Computed values

r²SCAN+rVV10 run on Bi2B3Br3 (I4/mcm) finished: net magnetic moment = 0.00 μB per atom
r²SCAN run on CuLi3O2 (P42/mcm) finished: density = 3.50 g/cm³, energy above competing phases = 29 meV/atom, cohesive energy = 4.00 eV/atom
r²SCAN run on Ir2KGe2 (I4/mmm) finished: shear modulus = 44 GPa, Young's modulus = 104 GPa
r²SCAN run on TiScC2 (I41/amd), H interstitial finished: change of the cell's net moment with one H atom added = 0.00 μB
r²SCAN run on Al3Fe4 (I4/mmm), (001) face finished: surface energy = 1.33 J/m²
r²SCAN run on V3Ta3C (Fd-3m), (111) face finished: surface energy = 2.71 J/m²
r²SCAN+rVV10 run on ordered Na0.5Li0.5SnN (Pmn21), (012) face (remark: perhaps lowered by a distortion) finished: surface energy = 0.96 J/m²
r²SCAN+rVV10 run on AuCu3I4 (P-43m), (221) face finished: surface energy = 0.22 J/m²
HSE06 run on FeBaO2F (P3121) finished: net magnetic moment = 0.00 μB per atom
HSE06 run on ZnCd2Se3 (Cc) finished: theoretical band gap = 1.69 eV [expt.: ZnCd2Se3 (alloy, P63mc): band gap 1.99 eV (295 K, photoluminescence)]
r²SCANh run on ReMo7Mg23CuN32 (Cm) finished: formation energy = -0.93 eV per atom
r²SCAN run on Zn6Hf6N (Fd-3m) finished: volume = 16.2 Å³ per atom
r²SCAN+rVV10, at 300 K with vibrations run on V2SnI6 (P-31m) finished: volume at 300 K with vibrations by r2SCAN = 36.03 Å³ per atom
r²SCAN+D3 run on Hf18Te17 (P4mm) finished: shear modulus = 29 GPa, Young's modulus = 72 GPa
the study of a defect (r²SCAN+rVV10, against HSE06's band edges, with one trapped carrier's self-interaction removed) run on Pd3Cs2Te4 (Fmmm), H interstitial finished: defect's formation energy in mid-gap, under the growth that favours it = 1.69 eV
r²SCAN run on Ni36Ti12C (P4mm), spin-paired calculation finished: density = 8.07 g/cm³, cohesive energy = 5.11 eV/atom, states at Fermi level = 0.393 per eV per atom
r²SCAN+rVV10 run on AlCsTe2 (C2/c) finished: formation energy = -1.00 eV per atom
r²SCAN run on V4Ag11O16 (P-1) finished: net magnetic moment = 0.00 μB per atom
r²SCAN+rVV10 run on Ga4La3K (Pmmn) finished: net magnetic moment = 0.00 μB per atom
PBEsol run on Mg4Bi2O9 (P-3c1) finished: density = 6.32 g/cm³, energy above competing phases = 5 meV/atom
r²SCAN run on Zn4AsS2Br (I-4), (103) face finished: surface energy = 0.50 J/m²
r²SCAN run on Zn2NF (Pna21), (010) face finished: adsorption energy of whole CH4 in r2SCAN = -0.16 eV
HSE06 run on ZrLa2PbO7 (Imma) finished: theoretical least direct gap = 3.54 eV
r²SCAN run on Mo2Rb6O9 (Fm-3m) finished: volume = 23.3 Å³ per atom